At the PBE level, a 2D sheet of SnHfS4 shows an ionisation energy of 6.6 eV.
According to PBE, SnHfC2 in #8 has a lattice parameter a of 6.287 Å, a unit-cell edge length b of 10.94 Å, a c-axis lattice parameter of 5.661 Å, a density ρ of 8.218 g/cm3, an average nearest-neighbor distance ⟨d_NN⟩ of 2.185 Å and a cell angle beta (conventional cell) of 90.07 °.
According to PBE, PtNi3Ge2Si2 in Pm (+0.5% biaxial strain in the (100) plane) has an average DOS within approximately ±0.2 eV of the Fermi level of 0.340 states/eV per atom, a strain energy E_s of 0.377 meV/atom and a ⟨σ_∥⟩ (tension positive) of 1.022 GPa.
At the r2SCAN level, VTi2HfO8 in #6 shows a d_max from O to its first coordination shell of 2.110 Å.
According to r2SCAN, ScLaO3 in #12 ((100) in-plane biaxial strain of -1%) has a lattice parameter a of 13.70 Å, a unit-cell edge length b of 3.853 Å, a c-axis lattice parameter of 6.127 Å, a density ρ of 4.773 g/cm3, an average nearest-neighbor distance ⟨d_NN⟩ of 2.104 Å and a d_min(Sc–first shell) of 1.990 Å. Experimentally, unstrained ScLaO3 (perovskite, Pnma) has a density of 5.786 g/cm³ (from unit-cell volume).
According to PBE, ordered LiCaSb0.5As0.5 in #25 (-2.4% [100] uniaxial strain) has an average volume per atom of 23 Å3/atom.
At the PET-OMat-S+D3(BJ) (machine-learned potential) level, anatase TiO2 in I41/amd (+1% uniaxial strain along [110]) shows a strain energy E_s of 0.585 meV/atom and a uniaxial stress σ (positive in tension) of 1.674 GPa.
According to MACE-MPA-0 (machine-learned potential), SnTiTe in #156 has an elastic stiffness constant C11 of 56.18 GPa, an elastic stiffness constant C12 of 24.00 GPa, an elastic stiffness constant C13 of 29.00 GPa, an elastic stiffness constant C33 of 78.31 GPa and an elastic stiffness constant C44 of -10.14 GPa.
At the LDA level, PbSnSSe in #26 (remark: doubtful) shows a hole conductivity effective mass (directional harmonic mean) of 0.112 m0.
At the revPBE level, half-Heusler MnNiSb in F-43m shows a net spin moment of 1.3 Bohr magnetons per atom. Experiment gives it a saturation moment per atom of 1.317 μB (half-Heusler, MgAgAs-type C1b, single crystal, 2 K, SQUID-VSM magnetometry).
According to PBE+U, ErGd2Ni6Al9 in P6/mmm (remark: 4f levels left out) has a calculated gap between occupied and unoccupied bands at the sampled k-points (may overestimate the band gap, reported as 0 below 0.1 eV) of 0.00 eV.
At the PBEsol level, BeNaSb in #194 ((0001) in-plane biaxial strain of -2.4%, no out-of-plane cell relaxation) shows a softest optical mode frequency at q = 0 (negative if unstable) of 50.90 1/cm.
According to r2SCAN, Mg2YbSb2 in #164 (remark: 4f levels left out) has a calculated E_g (direct) of 1.971 eV.
According to SevenNet-l3i5 (machine-learned potential), wurtzite CdS in P63mc (-2.4% uniaxial strain along [11-20], other dimensions held) has a strain energy E_s of 3.501 meV/atom and a uniaxial stress σ (positive in tension) of -1.797 GPa.
According to rVV10, BN in #194 ((0001) in-plane biaxial strain of -0.5%) has a softest optical mode frequency at q = 0 (negative if unstable) of 36.31 1/cm.
According to optB88-vdW, SiO2 in #5 (-3% [010] uniaxial strain) (remark: doubtful) has a hole conductivity effective mass (directional harmonic mean) of 4.679 m0.
At the B3LYP level, ordered CuIn0.5Al0.5O2 in #164 shows a calculated E_g (direct) of 3.527 eV.
According to PBEsol, Fe4YLa3O12 in #229 has an average DOS within approximately ±0.4 eV of the Fermi level of 0.485 states/eV per atom, a spin polarisation near the Fermi level of -65.57 % and a highest spin magnetic moment among all atomic sites of 2.439 μB.
At the r2SCAN level, wurtzite BeTe ((0001) in-plane biaxial strain of -2.25%) shows a calculated E_g (direct) of 3.449 eV. Measurements on unstrained BeTe (zinc blende, F-43m) find a smallest direct gap of 4.1 eV (300 K, optical reflection).
According to PBE0, ScZnInO4 in R3m (-1.6% uniaxial strain along [11-20]) has a calculated E_g of 4.2 eV.
According to PBE, CoPtAl2 in P2/m (+1.5% shear strain between [100] and [010]) has a calculated E_g of 0.0 eV.
According to PBEsol, Ti2TaC3 in #164 has an average DOS within approximately ±0.2 eV of the Fermi level of 0.257 states/eV per atom, a free-carrier plasma energy averaged over all directions of 5.253 eV, a Drude ħω_p (ab-plane component) of 5.130 eV, a ħω_p,c of 5.491 eV, a ⟨ρλ⟩ (orientational average) of 11.88 10⁻¹⁶ Ω m² and a product of resistivity and electron mean free path in the ab plane of 12.53 10⁻¹⁶ Ω m².
At the rev-vdW-DF2 level, WMoTe4 in P-6m2 (remark: without LO-TO splitting) shows a highest-frequency Γ mode without LO–TO splitting of 283 1/cm.
According to PBE, Al3RhRu4NbTi in #38 (remark: doubtful: it includes the strain energy of another functional's geometry) has a formation energy from the elements of -0.7 eV atom⁻¹.